DFT results

fcc titanium was studied in EAM (force field), where its average volume per atom equals 17.9 Å3/atom. As measured, Ti (P63/mmc) has a volume of 17.64 Å³/atom (diffraction).